Calculated properties

r²SCAN+rVV10+SOC run on ZnPtSr2 (R3m) finished: E_f = -0.59 eV/atom
HSE run on HfBi2CaO6 (R3), (0001) biaxial strain, ε∥ = -3.6%, ε⊥ = 0 finished: computed E_gap = 4.27 eV
DD-RSH-CAM run on Zn2PBr (P-4m2) finished: computed smallest direct gap = 3.156 eV
r²SCAN run on zinc-blende SiGe, +1% (110) biaxial strain finished: energy relative to the unstrained structure = 2.490 meV/atom, mean biaxial stress (tension positive) = 1.945 GPa
HISS+SOC run on Al5Rh4Ta (P4/mmm), constrained to the TaNi4Al5 lattice finished: computed E_gap = 0.00 eV
PET-OMAD-S (machine-learned potential) run on TaB2 (R-3m) finished: elastic stiffness c44 = 162.1 GPa, Poisson's ratio (Voigt–Reuss–Hill average) = 0.242, longitudinal wave speed cL in a polycrystal = 6.329 km s⁻¹, polycrystalline shear wave velocity = 3.695 km s⁻¹, Debye temperature from elastic wave velocities = 562.4 K; vs observed: TaB2 (P6/mmm): Debye temperature = 545 K
GGA-PBEsol run on RhMo2Ti3 (P4/mmm) (remark: without LO-TO splitting) finished: maximum zone-center phonon frequency (no LO-TO splitting) = 302 1/cm
HSE run on Zn5S3Te2 (C2), uniaxial strain ε = -1.5% along [010] finished: V/N = 23.1 Å^3/atom
r²SCAN run on Y4S3O4 (Amm2) finished: E_f = -3.19 eV/atom
r²SCAN run on VLiNaKS4 (I-4), constrained to the KNaLiVSe4 lattice finished: lowest zone-center optical phonon frequency (negative if imaginary) = 68.13 1/cm, mean clamped-ion dielectric constant = 3.994, directionally averaged long-wavelength refractive index = 1.998
HSE run on Al4CuSi (R-3m), constrained to the PtAl4Si lattice (remark: doubtful: the k-mesh, or the interpolation on it, may be too coarse) finished: DOS within ~0.2 eV of EF = 0.288 states/eV per atom
HSE run on ZnSc2Zr3 (P4/mmm) finished: computed E_gap = 0.00 eV
r²SCAN run on Mg3ZnSTe3 (R3m), on the lattice of Cd3ZnSTe3 finished: computed E_gap = 1.84 eV
PET-OMAD-S (machine-learned potential) run on CuNa2SbS4 (I-42m) finished: Hill-averaged shear modulus GH = 6.22 GPa, Hill Young's modulus EH = 17.71 GPa, elastic stiffness c11 = 44.43 GPa, elastic stiffness c12 = 36.37 GPa, elastic stiffness c13 = 30.59 GPa, elastic stiffness c33 = 70.32 GPa
GW (G0W0@LDA) run on AlP (P42/mnm) finished: computed smallest direct gap = 2.635 eV; vs observed: AlP (zincblende, F-43m): smallest direct gap = 3.62 eV (298 K)
OFR2 run on Al2ZrZn3Ir6 (Immm), +1.5% (100) biaxial strain finished: DOS within ~0.4 eV of EF = 0.246 states/eV per atom
r²SCAN run on AlIrHf (F-43m) finished: E_f = -0.80 eV/atom
GGA-PBEsol run on ZnMgSe2 (P3m1) (remark: without LO-TO splitting) finished: maximum zone-center phonon frequency (no LO-TO splitting) = 292 1/cm
r²SCAN run on NbAs2 (C2/m), -1.5% (100) biaxial strain finished: lowest zone-center optical phonon frequency (negative if imaginary) = 137.1 1/cm
PET-OMAD-S (machine-learned potential) run on high-cristobalite AlPO4 (remark: without LO-TO splitting) finished: maximum zone-center phonon frequency (no LO-TO splitting) = 1156 1/cm
r²SCAN run on Zn2AcPN4 (I-42m), +0.75% (100) biaxial strain finished: V/N = 12.6 Å^3/atom
SOGGA run on SnMo3S6Se2 (P3m1) finished: DOS within ~0.4 eV of EF = 0.080 states/eV per atom
GGA-PBEsol run on Ni4Ru (R-3m) (remark: doubtful) finished: magnetic moment = 0.37 μ_B/atom
r²SCAN+SOC run on Mo2VTa2 (R-3m) finished: V/N = 16.0 Å^3/atom
GGA-PBEsol run on In5Ba (P6/mmm) finished: D_calc = 6.987 g/cm³, average nearest-neighbour interatomic distance = 3.153 Å, lattice constant a = 5.157 Å, cell parameter along the c axis = 7.342 Å, average distance from the In site to its first coordination shell = 3.229 Å
EAM (force field) run on WTi2 (I4/mmm), +1.5% (001) biaxial strain finished: V/N = 17.1 Å^3/atom
LDA run on TaS2 (R-3m), (0001) biaxial strain, ε∥ = -2.4%, ε⊥ = 0 (remark: without LO-TO splitting) finished: maximum zone-center phonon frequency (no LO-TO splitting) = 396 1/cm; vs observed: unstrained TaS2 (2H, P63/mmc): highest zone-centre phonon = 400 cm⁻¹ (Raman spectroscopy)
HSE run on Ca4MgTe4S (Immm) finished: V/N = 29.5 Å^3/atom
PET-MAD-S 1.6 (machine-learned potential) run on Ba2AuN (R-3m) finished: E_f = -0.70 eV/atom
GGA-PBEsol run on Sc2AgAsSe2 (I-4m2), uniaxial strain ε = +2% along [100] finished: computed E_gap = 0.93 eV
r²SCAN0 run on AlHg2KS4 (I222) finished: computed E_gap = 3.48 eV
r²SCAN run on RuBaP (P4/nmm) finished: DOS within ~0.2 eV of EF = 0.571 states/eV per atom, Drude plasma energy ħω_p averaged over directions = 2.397 eV, ωp (basal plane) = 2.673 eV, intraband plasma frequency ωp (E ∥ c) = 1.717 eV, (ρλ)_avg over directions = 28.64 10⁻¹⁶ Ω m², ρ0λ within the basal plane = 23.39 10⁻¹⁶ Ω m²